{"formula": "AlB3As4", "sg": "C2/m", "xc": "r2SCAN meta-GGA", "remark": "doubtful: it includes the strain energy of another functional's geometry", "ΔEf [eV per atom]": 0.22}
{"formula": "wurtzite GaSb", "sg": "P63mc", "xc": "RPBE", "ΔEf [eV per atom]": -0.19, "expt.": "GaSb (F-43m): formation enthalpy = -41.9 kJ/mol"}
{"formula": "YGa2N3", "sg": "P-3m1", "xc": "DFT (PBE)", "hole effective mass (harmonic mean over directions) [m_e]": 0.684, "Hill shear modulus [GPa]": 71.91, "Hill Young's modulus EH [GPa]": 189.9, "C11 [GPa]": 321.1, "C12 [GPa]": 123.8}
{"formula": "ZrMoS5", "sg": "I4mm", "case": "under 6 GPa", "xc": "DFT (PBEsol)", "calculated density [g/cm^3]": 3.797, "average nearest-neighbor distance [angstrom]": 2.258, "minimum distance from S to its nearest neighbors [angstrom]": 2.060, "distance from sulfur to the furthest atom in its first coordination sphere [angstrom]": 2.545, "volume strain εV [%]": -37.16}
{"formula": "ordered Sn0.2Si0.8C", "sg": "R3m", "case": "(0001) biaxial strain, ε = -0.5%", "xc": "DFT (PBE)", "strain component in the direction normal to (0001) [%]": 0.115}
{"formula": "Se5S", "sg": "P1", "case": "-2% uniaxial deformation along [001]", "xc": "HSE06@PBE", "computed electronic band gap [eV]": 1.73}
{"formula": "DyNbS4", "sg": "I-4m2", "case": "under 3 GPa", "xc": "DFT (PBEsol)", "cell volume per atom [Å³ per atom]": 21.9}
{"formula": "InB5N4As2", "sg": "Cm", "xc": "rev-vdW-DF2", "remark": "doubtful: the cell's symmetry or starting geometry may have kept it from a lower structure", "average of the 3 shortest interatomic distances from the As site [angstrom]": 1.934}
{"formula": "ZrSnGe4Si2O16", "sg": "Cm", "case": "-0.8% uniaxial deformation along [001]", "xc": "r2SCAN meta-GGA", "distance from zirconium to the furthest atom in its first coordination sphere [angstrom]": 2.106, "mean ε_trans [%]": 0.226}
{"formula": "ordered In0.5Ga0.5Se", "sg": "P3m1", "case": "-3% uniaxial deformation along [11-20]", "xc": "PBEsol+D3(BJ)", "cell volume per atom [Å³ per atom]": 24.9}
{"formula": "ordered AgCl0.75Br0.25", "sg": "P4/mmm", "xc": "SevenNet-0 (machine-learned potential)", "cell volume per atom [Å³ per atom]": 21.0}
{"formula": "ordered Al0.5Ga0.5P", "sg": "P-4m2", "xc": "GFN1-xTB (tight binding)", "cell volume per atom [Å³ per atom]": 21.9}